formula & symmetry & system & theory & remark & result & measured \\
\hline
CsRbO2 & C2/c & - & SevenNet-l3i5 (machine-learned potential) & - & softest optical mode frequency at q = 0 (negative if unstable) 33.32 cm-1 & - \\
Y2Zn2Pb & P4/mbm & - & PET-OMAD-S (machine-learned potential) & - & softest optical mode frequency at q = 0 (negative if unstable) 56.49 cm-1 & - \\
CaCoCuSi2 & I-4m2 & - & SevenNet-0 (machine-learned potential) & - & softest optical mode frequency at q = 0 (negative if unstable) 117.3 cm-1 & - \\
Ta3Ti3In2 & I4mm & - & DFT (PBEsol) & - & softest optical mode frequency at q = 0 (negative if unstable) 79.71 cm-1 & - \\
Tl2TeCl4I2 & I4/m & - & r2SCAN meta-GGA & - & softest optical mode frequency at q = 0 (negative if unstable) 23.01 cm-1 & - \\
ScAuHg & P4/mmm & - & DFT (PBEsol) & - & softest optical mode frequency at q = 0 (negative if unstable) 49.75 cm-1 & - \\
TiTa2SnC4 & R3m & - & PET-OMAD-S (machine-learned potential) & - & softest optical mode frequency at q = 0 (negative if unstable) 80.11 cm-1 & - \\
Co4Pd3Fe2 & C2/m & - & DFT (PBEsol) & - & softest optical mode frequency at q = 0 (negative if unstable) 127.7 cm-1 & - \\
InSn2TaO6 & Fm-3m & - & SevenNet-0 (machine-learned potential) & - & softest optical mode frequency at q = 0 (negative if unstable) -199.7 cm-1 & - \\
Pb4GeS5 & I4 & - & PET-MAD-S 1.6 (machine-learned potential) & - & softest optical mode frequency at q = 0 (negative if unstable) -68.25 cm-1 & - \\
Mn5Fe2Pd7 & P4/mmm & - & PET-OMat-S (machine-learned potential) & not the ground state & softest optical mode frequency at q = 0 (negative if unstable) 44.66 cm-1 & - \\
CrAl12 & Im-3 & - & r2SCAN meta-GGA & - & softest optical mode frequency at q = 0 (negative if unstable) 164.3 cm-1 & - \\
InSeO3F & P-1 & - & SevenNet-0 (machine-learned potential) & - & softest optical mode frequency at q = 0 (negative if unstable) 54.47 cm-1 & - \\
Nb4Pt2In5 & P2/m & - & PET-MAD-S 1.6 (machine-learned potential) & - & softest optical mode frequency at q = 0 (negative if unstable) 60.53 cm-1 & - \\
vacancy-ordered double perovskite Rb2PtCl6 & Fm-3m & +1% biaxial strain in the (001) plane, other dimensions held & DFT (PBEsol) & - & softest optical mode frequency at q = 0 (negative if unstable) 39.69 cm-1; average electronic part of the relative permittivity 3.273; n∞ (orientational average) 1.809; ne − no 0.001 & unstrained Rb2PtCl6 (Fm-3m): refractive index = 1.817 (powder, at 589 nm, grain immersion in white light) \\
Ba4Pd2Au & R-3m & - & PET-OMAD-S (machine-learned potential) & - & softest optical mode frequency at q = 0 (negative if unstable) 41.19 cm-1 & - \\
SrTl2Se2O8 & R-3m & - & HISS+SOC & - & softest optical mode frequency at q = 0 (negative if unstable) -51.67 cm-1 & - \\
PdPtAgZn & I4/mmm & - & PET-OMAD-S (machine-learned potential) & - & softest optical mode frequency at q = 0 (negative if unstable) 87.11 cm-1 & - \\
YSc4GaN6 & P3m1 & - & DFT (PBEsol) & - & softest optical mode frequency at q = 0 (negative if unstable) 84.45 cm-1 & - \\
Mo2CrN & P63/mmc & - & PET-OMat-S (machine-learned potential) & - & softest optical mode frequency at q = 0 (negative if unstable) -109.9 cm-1 & - \\
MoO3 & P6/mmm & - & r2SCAN meta-GGA & - & softest optical mode frequency at q = 0 (negative if unstable) -427.5 cm-1 & - \\
Ru3Ir2NiAl2 & P4/mmm & - & PET-OMat-S (machine-learned potential) & - & softest optical mode frequency at q = 0 (negative if unstable) 78.33 cm-1 & - \\
Cs2GaH4F & P4/mmm & - & SevenNet-0 (machine-learned potential) & - & softest optical mode frequency at q = 0 (negative if unstable) -291.6 cm-1 & - \\
ZrTiPt2Si2 & P-4m2 & - & SevenNet-l3i5 (machine-learned potential) & - & softest optical mode frequency at q = 0 (negative if unstable) 68.32 cm-1 & - \\
AuZnGa2 & Cmcm & - & HSE06 hybrid DFT & - & softest optical mode frequency at q = 0 (negative if unstable) 55.77 cm-1 & - \\
zinc metasilicate (ZnSiO3) & R32 & - & SevenNet-l3i5 (machine-learned potential) & - & softest optical mode frequency at q = 0 (negative if unstable) 70.87 cm-1 & - \\
Pb2NbSnO6 & P4/mmm & - & SevenNet-l3i5 (machine-learned potential) & - & softest optical mode frequency at q = 0 (negative if unstable) -67.02 cm-1 & - \\
Lu2Ir5B4 & Fmmm & - & PET-OMat-S (machine-learned potential) & - & softest optical mode frequency at q = 0 (negative if unstable) 31.99 cm-1 & - \\
diphosphorus triselenide (P2Se3) & P-3m1 & - & DFT-LDA & - & softest optical mode frequency at q = 0 (negative if unstable) 90.67 cm-1 & - \\
Pb3VN3 & Cmcm & - & PET-OMat-S (machine-learned potential) & - & softest optical mode frequency at q = 0 (negative if unstable) -124.8 cm-1 & - \\
LuBiAl2O6 & P4/mmm & - & SevenNet-l3i5 (machine-learned potential) & - & softest optical mode frequency at q = 0 (negative if unstable) -260.5 cm-1 & - \\
Sn3PdNi12 & P4/mmm & - & MACE-MPA-0 (machine-learned potential) & - & softest optical mode frequency at q = 0 (negative if unstable) 68.67 cm-1 & - \\